Computed values

* tetragonal RbNa₂BN₂ (I4/mmm, no. 139): HSE06 density 2.968 g/cm³, mean distance to the nearest neighbour 2.008 Å, lattice constant a 4.341 Å, lattice constant c 10.11 Å, mean distance from the Rb site to its 20 nearest neighbours 3.287 Å
* tetragonal Ge₃SnSeTe₃ (P4/mmm, no. 123): r²SCAN density 6.098 g/cm³, mean distance to the nearest neighbour 2.898 Å, lattice constant a 4.257 Å, lattice constant c 12.00 Å, mean distance from the Ge site to its 6 nearest neighbours 2.996 Å
* TiTa3V2N6 (R32): r²SCAN density 11.00 g/cm³, mean distance to the nearest neighbour 2.125 Å, lattice constant a 5.025 Å, lattice constant c 16.08 Å, mean distance from the V site to its 6 nearest neighbours 2.111 Å
* cubic Pt₂CuIn (Fm3̄m, no. 225): r²SCAN density 15.22 g/cm³, mean distance to the nearest neighbour 2.721 Å, lattice constant a 6.284 Å, shortest distance from Pt to another atom 2.721 Å
* VMoIr6 (Fm-3m): r²SCAN density 18.99 g/cm³, mean distance to the nearest neighbour 2.719 Å, lattice constant a 7.690 Å, mean distance from V to its 12 nearest neighbours 2.719 Å, mean distance from Mo to its 12 nearest neighbours 2.719 Å
* tetragonal TaNi (P4/nmm, no. 129): r²SCAN density 13.96 g/cm³, mean distance to the nearest neighbour 2.570 Å, lattice constant a 3.140 Å, lattice constant c 5.782 Å, mean distance from the Ni site to its 14 nearest neighbours 2.785 Å
* rhombohedral Ga₃AlAs₃P (R3m, no. 160): r²SCAN density 4.608 g/cm³, mean distance to the nearest neighbour 2.419 Å, lattice constant a 3.972 Å, lattice constant c 38.91 Å, mean distance from the P site to its 4 nearest neighbours 2.402 Å
* La2Ag2SiGa (P3m1): r²SCAN density 6.747 g/cm³, mean distance to the nearest neighbour 2.809 Å, lattice constant a 4.495 Å, lattice constant c 8.316 Å, mean distance from the Ga site to its 3 nearest neighbours 2.607 Å
* cubic PdSn₂ (Fm3̄m, no. 225), [001] axis strained uniaxially by -1.5%: r²SCAN density 8.423 g/cm³, mean distance to the nearest neighbour 2.803 Å, shortest distance from Sn to its first shell of neighbours 2.803 Å, longest distance from Sn to its first shell of neighbours 2.803 Å, mean transverse strain 0.626 %
* tetragonal InGa₃P₂Bi₂ (P4̄m2, no. 115): r²SCAN density 6.190 g/cm³, mean distance to the nearest neighbour 2.558 Å, lattice constant a 4.208 Å, lattice constant c 12.18 Å, mean distance from the Bi site to its 4 nearest neighbours 2.761 Å
* tetragonal Sc₃RuAg₂ (P4/mmm, no. 123): r²SCAN density 6.694 g/cm³, mean distance to the nearest neighbour 2.861 Å, lattice constant a 3.284 Å, lattice constant c 10.39 Å, mean distance from the Ag site to its 14 nearest neighbours 3.132 Å
* TiHfGaAl (Pmmm): r²SCAN density 7.874 g/cm³, mean distance to the nearest neighbour 2.884 Å, lattice constant a 4.070 Å, lattice constant b 4.088 Å, lattice constant c 4.095 Å, mean distance from the Hf site to its 12 nearest neighbours 2.888 Å
* BaMnO2 (Cmcm): r²SCAN density 5.514 g/cm³, mean distance to the nearest neighbour 2.112 Å, lattice constant a 3.979 Å, lattice constant b 16.90 Å, lattice constant c 4.017 Å, mean distance from the Mn site to its 4 nearest neighbours 1.967 Å
* tetragonal MgCdZn₂Te₄ (P4̄2m, no. 111): r²SCAN density 5.133 g/cm³, mean distance to the nearest neighbour 2.703 Å, lattice constant a 6.281 Å, lattice constant c 6.378 Å, mean distance from Te to its 4 nearest neighbours 2.736 Å
* tetragonal LuCoIn₅ (P4/mmm, no. 123): r²SCAN density 8.917 g/cm³, mean distance to the nearest neighbour 2.823 Å, lattice constant a 4.518 Å, lattice constant c 7.373 Å, mean distance from the Lu site to its 12 nearest neighbours 3.190 Å
* Rb2NaInBr4 (P2/m): HSE06 density 3.490 g/cm³, mean distance to the nearest neighbour 3.248 Å, lattice constant a 8.146 Å, lattice constant b 4.723 Å, lattice constant c 8.229 Å, β of the conventional cell 109.2 °
* trigonal RbMgAsBr₆ (P312, no. 149): HSE06 density 3.425 g/cm³, mean distance to the nearest neighbour 2.750 Å, lattice constant a 6.906 Å, lattice constant c 7.795 Å, mean distance from Br to its 2 nearest neighbours 2.666 Å
* orthorhombic WTi₃N₄ (Pmm2, no. 25): r²SCAN density 8.142 g/cm³, mean distance to the nearest neighbour 2.134 Å, lattice constant a 2.867 Å, lattice constant b 5.483 Å, lattice constant c 4.975 Å, mean distance from the Ti site to its 6 nearest neighbours 2.155 Å
* trigonal TlCu₃S₂ (P3̄m1, no. 164): r²SCAN density 5.503 g/cm³, mean distance to the nearest neighbour 2.355 Å, lattice constant a 5.212 Å, lattice constant c 5.890 Å, mean distance from the Tl site to its 6 nearest neighbours 3.315 Å
* CuNi2AuN (P4/mmm): r²SCAN density 11.61 g/cm³, mean distance to the nearest neighbour 2.059 Å, lattice constant a 3.774 Å, lattice constant c 3.934 Å, mean distance from the Cu site to its 2 nearest neighbours 1.967 Å
* ZrS2 (Fd-3m): r²SCAN density 3.602 g/cm³, mean distance to the nearest neighbour 2.572 Å, lattice constant a 10.46 Å, mean distance from Zr to its 6 nearest neighbours 2.572 Å; vs lab value: ZrS2 (hexagonal, P-3m1): density = 3.82 g/cm³ (298 K)
* monoclinic Cs₄H₄Se₃S (Cm, no. 8): r²SCAN density 3.319 g/cm³, mean distance to the nearest neighbour 2.063 Å, lattice constant a 9.857 Å, lattice constant b 11.21 Å, lattice constant c 8.008 Å, β of the conventional cell 114.5 °
* trigonal Mg₃CdZn₂S₆ (P3m1, no. 156): r²SCAN density 3.188 g/cm³, mean distance to the nearest neighbour 2.400 Å, lattice constant a 3.965 Å, lattice constant c 19.45 Å, mean distance from the S site to its 4 nearest neighbours 2.430 Å
* ZnGeN2 (P63/mmc): GGA-PBEsol density 5.299 g/cm³, mean distance to the nearest neighbour 1.827 Å, lattice constant a 3.323 Å, lattice constant c 10.88 Å, mean distance from the Zn site to its 6 nearest neighbours 2.167 Å
* hexagonal Hf₄ZnSnO₂ (P6̄m2, no. 187): GGA-PBEsol density 12.25 g/cm³, mean distance to the nearest neighbour 2.418 Å, lattice constant a 3.196 Å, lattice constant c 14.26 Å, mean distance from the O site to its 6 nearest neighbours 2.255 Å
* Ga2Al2BSb5 (R3m): r²SCAN density 5.003 g/cm³, mean distance to the nearest neighbour 2.548 Å, lattice constant a 4.231 Å, lattice constant c 52.22 Å, mean distance from the Sb site to its first shell of neighbours 2.594 Å
* AgIrS2 (R-3m): HSE06 density 7.683 g/cm³, lattice constant a 3.586 Å
* RbBiO2 (C2/c): GGA-PBEsol density 6.461 g/cm³, lattice constant a 8.031 Å, lattice constant b 8.418 Å, lattice constant c 5.989 Å, mean distance from the Rb site to its 6 nearest neighbours 2.925 Å; vs lab value: a = 8.062, b = 8.389, c = 5.981 Å (single crystal, single-crystal diffraction, on the paper's own axes)
* orthorhombic BeHg₂TeSe₂ (Cmc2₁, no. 36): HSE06 density 7.296 g/cm³, mean distance to the nearest neighbour 2.408 Å, lattice constant a 12.43 Å, lattice constant b 7.333 Å, lattice constant c 6.951 Å, mean distance from Te to its nearest neighbour 2.466 Å
* rhombohedral In₂Al₃N₄As (R3m, no. 160): r²SCAN density 5.079 g/cm³, mean distance to the nearest neighbour 2.024 Å, lattice constant a 3.160 Å, lattice constant c 50.07 Å, mean distance from the N site to its 4 nearest neighbours 1.977 Å
* hexagonal Ta₄Cu₃ (P6/mmm, no. 191): r²SCAN density 14.33 g/cm³, mean distance to the nearest neighbour 2.567 Å, lattice constant a 4.925 Å, lattice constant c 5.045 Å, mean distance from the Ta site to its first shell of neighbours 2.924 Å
* tetragonal SrCaHgGe (I4̄m2, no. 119): r²SCAN density 6.052 g/cm³, mean distance to the nearest neighbour 3.294 Å, mean distance from Sr to its 8 nearest neighbours 3.294 Å, mean distance from Ca to its 8 nearest neighbours 3.294 Å